Simulation summary

Hf2NbOs4Ga in P4/mmm, pH: 1 / a Pourbaix diagram (r2SCAN, with tabulated energies of ions and oxides) / ΔG_pbx (pH 1, 0.3 V): 2.30 eV atom⁻¹ / fraction of atoms, not counting oxygen and hydrogen, that pass into solution or the gas phase at pH 1 and a potential of 0.3 V: 12 % / Pilling–Bedworth ratio for the O-containing solids formed at pH 1 and 0.3 V: 0.9